First-principles data

Task: estimate the PET-OMat-S (machine-learned potential) result for GaAlN<sub>2</sub> (R3m, no. 160).
Answer: average volume per atom 11 A^3/atom

Q: What does SevenNet-l3i5 (machine-learned potential) give for MnFeGe<sub>2</sub> (P2<sub>1</sub>, no. 4)?
A: The average volume per atom is 13 A^3/atom.

Task: estimate the PBEsol result for FeCo2Pt3 (P4/mmm).
Answer: average volume per atom 13 A^3/atom

Task: estimate the PBEsol result for In<sub>3</sub>AsSb<sub>2</sub> (P-3m1, no. 164).
Answer: average volume per atom 26 A^3/atom

Q: What does PBE+D3(BJ) give for yttrium bromide (YBr<sub>3</sub>) (C2/m, no. 12)?
A: The average volume per atom is 34 A^3/atom.

As measured, BiVO4 (Pbcn) has a volume of 13.51 Å³/atom (diffraction).
Task: estimate the PET-MAD-S 1.6 (machine-learned potential) result for tetragonal scheelite BiVO4 (I41/a).
Answer: average volume per atom 13 A^3/atom

Task: estimate the PBEsol result for InB<sub>2</sub>AlP<sub>4</sub> (Amm2, no. 38).
Answer: average volume per atom 17 A^3/atom

Q: What does PBEsol+D3 give for GeSiO<sub>4</sub> (C2, no. 5)?
A: The average volume per atom is 14 A^3/atom.

Task: estimate the r2SCAN+D3(BJ) result for HfSSe (C2/m, no. 12).
Answer: average volume per atom 24 A^3/atom

As measured, ScBO3 (R-3c) has a volume of 9.93 Å³/atom (diffraction).
Q: What does PBE give for calcite-type ScBO3 (R-3c)?
A: The average volume per atom is 10 A^3/atom.

In experiments on CdCl2 (R-3m), the volume is 24.94 Å³/atom (diffraction).
Task: estimate the r2SCAN+D3(BJ) result for cadmium chloride (CdCl<sub>2</sub>) (R-3m, no. 166).
Answer: average volume per atom 25 A^3/atom

As measured, Rb2PtS2 (Immm) has a volume of 26.33 Å³/atom (diffraction).
Task: estimate the PET-MAD-S 1.6 (machine-learned potential) result for Rb2PtS2 (Immm).
Answer: average volume per atom 26 A^3/atom

Task: estimate the PBE result for Pt2Pd3 (Immm).
Answer: average volume per atom 15 A^3/atom

Task: estimate the PBE result for HfZr3Si2N8 (Pm).
Answer: average volume per atom 15 A^3/atom

Task: estimate the PET-OMat-S (machine-learned potential) result for TiGeO<sub>4</sub> (P6<sub>3</sub>mc, no. 186).
Answer: average volume per atom 23 A^3/atom

Task: estimate the MACE-MPA-0 (machine-learned potential) result for InGaN<sub>2</sub> (Cm, no. 8).
Answer: average volume per atom 14 A^3/atom